[DFT (r2SCAN)] rhombohedral BiKO2 [No. 166], at 7.5 GPa: volume = 16.1 Å³ per atom; vs measured: BiKO2 (C2/c) at ambient pressure: volume = 18.92 Å³/atom (diffraction)
[DFT-PBEsol] Ni2ZnO4 spinel: volume = 9.7 Å³ per atom
[DFT-PBEsol] PtRu3 [R-3m], -4.5% uniaxial strain along [1-100]: volume = 13.5 Å³ per atom
[MACE-MPA-0+D3(BJ) (machine-learned potential)] rhombohedral ordered Sc0.75Ga0.25N [No. 166], (0001) in-plane biaxial strain of -2.4%: volume = 10.3 Å³ per atom
[GFN1-xTB (tight binding)] CdI2-type ZrSe2 (remark: doubtful: it relaxed to a cell whose proportions differ from the given one's by over 8%): volume = 24.4 Å³ per atom
[DFT-PBE] tetragonal Ni2Fe8Y5 [No. 82]: volume = 16.1 Å³ per atom
[DFT-PBEsol] hexagonal Al2CuAg [No. 187], (0001) in-plane biaxial strain of -0.5%: volume = 14.6 Å³ per atom
[DFT-PBE] kappa-AlCo3C: volume = 10.3 Å³ per atom
[PET-MAD-S 1.6 (machine-learned potential)] tetragonal ordered Sn0.5Ge1.5Pb [No. 119]: volume = 31.2 Å³ per atom
[DFT (r2SCAN)] trigonal ordered W0.375Mo0.625N [No. 164], at 3 GPa: volume = 10.0 Å³ per atom
[GFN1-xTB (tight binding)] diamond-cubic Ge: volume = 24.4 Å³ per atom; vs measured: volume = 22.63 Å³/atom (diffraction)
[DFT-PBEsol] BaMn4O8 [R-3m]: volume = 13.2 Å³ per atom
[DFT-PBEsol] Zn2GeSiN4 [Pc], -1.2% uniaxial strain along [001]: volume = 10.7 Å³ per atom
[PET-OMat-S (machine-learned potential)] Ta2Nb2VC5 [Imm2]: volume = 10.9 Å³ per atom
[optB88-vdW] Ta2O5 [C2/m], -0.5% biaxial strain in the (001) plane: volume = 13.3 Å³ per atom; vs measured: unstrained Ta2O5 (Pmmm): volume = 12.73 Å³/atom (diffraction)
[DFT-PBEsol] CsTiICl2 [P4/mmm], -2.25% uniaxial strain along [100]: volume = 29.1 Å³ per atom